First-principles data

[r2SCAN] ScLi2SbS4 (C2/m, monoclinic): computed smallest direct gap = 1.604 eV
[LDA] romarchite (SnO): lowest optical phonon at the zone centre (negative if imaginary) = 119.5 cm⁻¹
[EAM (force field)] Cu4Ag2PtNi (P4/mmm, tetragonal), +1.2% biaxial strain in the (001) plane: energy relative to the unstrained cell = 0.791 meV/atom, mean in-plane stress, positive in tension = 0.805 GPa
[AM05] CaSbBr (Fdd2, orthorhombic): density of states within about 0.2 eV of the Fermi level = 0.361 states/eV per atom
[PET-OMat-S+D3(BJ) (machine-learned potential)] Bi4ZnMgO12 (Pm, monoclinic), -1.6% biaxial strain in the (001) plane: volume = 13.4 Å³/atom
[rSCAN] ZrCl3 (P6_3/mcm, hexagonal): computed band gap = 0.00 eV
[PBE+D3(BJ)] Hf2Pd3AlCl2 (I-4m2): density = 8.122 g/cm³, mean distance to the nearest neighbour = 2.578 Å, lattice constant a = 3.441 Å, lattice constant c = 26.73 Å, mean distance from the Hf site to its 6 nearest neighbours = 2.681 Å
[PET-MAD-S 1.6 (machine-learned potential)] BePbAs2 (R3m): energy of formation = -0.02 eV/atom
[WC] Ba2ZrSnO6 (P4/mmm), +1% biaxial strain in the (001) plane: computed band gap = 2.20 eV; vs measured: unstrained BaZr0.5Sn0.5O3 (alloy, Pm-3m): band gap = 4.2 eV (UV-vis diffuse reflectance at room temperature)
[PBEsol] Pt3Fe (C2/m) (remark: not the ground state): net moment = 0.93 μB/atom; vs measured: Pt3Fe (disordered, Fm-3m): saturation moment per atom = 1 μB (disordered by plastic deformation, 24.9 at.% Fe)
[PBE] Zr3Se4S2, freestanding sheet: electron affinity = 5.17 eV
[SevenNet-l3i5 (machine-learned potential)] SnH2 (I4/mmm, tetragonal) (remark: doubtful): volume = 13.1 Å³/atom
[PBE] γ-Fe (remark: not the ground state): net moment = 1.05 μB/atom; vs measured: Fe (fcc, Fm-3m): saturation moment per atom = 2.5 μB (film, metastable fcc, epitaxial, high-spin, lattice constant 3.65 A)
[GFN1-xTB (tight binding)] AlInP2 (P-4m2, tetragonal), -1% biaxial strain in the (001) plane: energy relative to the unstrained cell = 1.198 meV/atom, mean in-plane stress, positive in tension = -0.819 GPa
[PBEsol] anti-ThCr2Si2-type BiEr2O2, at 4 GPa: lattice constant a = 3.732 Å, lattice constant c = 13.44 Å, density = 10.21 g/cm³, mean distance to the nearest neighbour = 2.433 Å, shortest distance from O to its first shell of neighbours = 2.176 Å, longest distance from O to its first shell of neighbours = 2.176 Å; vs measured: BiEr2O2 (I4/mmm) at ambient pressure: a = 3.846, c = 13.159 Å (295 K, powder X-ray diffraction)
[HSE06@PBE] ZnPb2Se3 (P3m1, trigonal): computed smallest direct gap = 1.777 eV
[PBE] CoBC (P-6m2, hexagonal), at 1.5 GPa: volume = 7.7 Å³/atom
[PBE0@PBE] pyrochlore Zr2Y2O7, -2.4% biaxial strain in the (001) plane, other dimensions held: computed band gap = 5.18 eV
[LAK] PtCo (Pm-3m, cubic): net moment = 1.27 μB/atom; vs measured: PtCo (tetragonal, P4/mmm): saturation moment per atom = 1.18 μB (low temperature)
[r2SCAN] KLiSbNbO6 (R3): energy of formation = -2.22 eV/atom
[r2SCAN] NbYO4 (P2_1/c, monoclinic), +2.4% uniaxial strain along [001]: computed smallest direct gap = 2.439 eV; vs measured: unstrained NbYO4 (monoclinic fergusonite, C2/c): band gap = 4.55 eV (powder, UV-vis diffuse reflectance)
[PBE+D3] S (P3_121, trigonal), at 1.5 GPa: lowest optical phonon at the zone centre (negative if imaginary) = 148.6 cm⁻¹
[PBEsol] SnCdP2 (R3m, rhombohedral), +0.75% uniaxial strain along [0001]: computed band gap = 0.00 eV; vs measured: unstrained SnCdP2 (chalcopyrite, I-42d): band gap = 1.15 eV
[PBEsol] Cr3Se4, freestanding sheet, +2% uniaxial strain along a shortest lattice vector, other dimensions held: net moment = 1.43 μB/atom